Compound, Space group, System, lab value, Theory, Remark, Result
Zn2PdCu3Ca, "Fmm2, orthorhombic", "+1.6% (001) biaxial strain, out-of-plane dimension fixed", -, DFT-r2SCAN, doubtful, average DOS within approximately ±0.2 eV of the Fermi level 0.341 states/eV per atom
GeSeTe, -, "two-dimensional crystal, biaxial strain ε_∥ = +1%", -, DFT-PBEsol, -, average DOS within approximately ±0.2 eV of the Fermi level 0.522 states/eV per atom; E(ε) − E(0) 1.776 meV per atom; mean in-plane 2D stress (positive = tensile) 0.864 N/m
Sn4InMg3, "Pmmm, orthorhombic", -, -, DFT-PBEsol, -, average DOS within approximately ±0.2 eV of the Fermi level 0.443 states/eV per atom
cobalt, "Fm-3m, cubic", -, "Co (cubic close-packed (fcc), nanocrystalline, Fm-3m): ordered moment 1.8 μB (film, 21.6 nm, for Co, 300 K, SQUID magnetometry)", DFT (LDA), -, average DOS within approximately ±0.2 eV of the Fermi level 1.212 states/eV per atom; avg. Fermi velocity v_F 3.574 10⁵ m/s; spin polarization ratio near the Fermi energy -59.17 %; largest single-site spin moment (m_max) 1.544 μ_B